With DFT-r2SCAN, we obtain for Pd2AgCuIn (R3m, rhombohedral) a unit-cell edge length a of 2.925 Å and a lattice parameter c of 32.67 Å.
Calculations on NbV4Pt5 (P4/mmm) with DFT-r2SCAN yield a unit-cell edge length a of 2.708 Å and a lattice parameter c of 19.69 Å.
With DFT-r2SCAN, we obtain for carbon substituting for sulfur (4-fold site) in Nb3S4 (P63/m, hexagonal) (12.5% C-doped) a unit-cell edge length a of 9.684 Å, a lattice parameter c of 3.388 Å, a doped-site bond distance d_avg, averaged over the 4 nearest neighbours of 2.201 Å and a relative variation of the volume per atom of -2.007 %.
Calculations on antimony substituting for germanium (site 4 of 7) in Ge13C (I-4m2, tetragonal) (1 of 26 replaced) with DFT-r2SCAN yield a unit-cell edge length a of 3.939 Å, a lattice parameter c of 39.05 Å, a doped-site bond distance d_avg, averaged over the 4 nearest neighbours of 2.622 Å and a relative variation of the volume per atom of 2.504 %.
Calculations on TbNiSb2 (P4/nmm, tetragonal) with DFT-PBEsol yield a unit-cell edge length a of 4.296 Å, a lattice parameter c of 9.229 Å, a theoretical density of 8.992 g/cc, an average distance from each atom to its closest neighbor of 2.793 Å and a minimum distance between any two atoms of 2.533 Å.
With DFT-r2SCAN, we obtain for selenium substituting for antimony in In4GaP3Sb2 (F222, orthorhombic) (1 of 6 replaced) a unit-cell edge length a of 6.058 Å, a b-axis length of 6.056 Å, a lattice parameter c of 30.41 Å, a doped-site bond distance d_avg, averaged over the 4 nearest neighbours of 2.740 Å and a relative variation of the volume per atom of -0.465 %.
With DFT-r2SCAN, we obtain for germanium substituting for antimony in In4PAsSb2 (P-4m2, tetragonal) (1 of 8 replaced) a unit-cell edge length a of 4.404 Å, a lattice parameter c of 12.61 Å, a doped-site bond distance d_avg, averaged over the 4 nearest neighbours of 2.625 Å and a relative variation of the volume per atom of -1.432 %.
With DFT-r2SCAN, we obtain for MgCuAs (Pnma, orthorhombic) a unit-cell edge length a of 13.44 Å, a b-axis length of 3.960 Å and a lattice parameter c of 7.343 Å. Experimentally, it has a = 13.46, b = 3.954, c = 7.396 Å (diffraction, on the paper's own axes).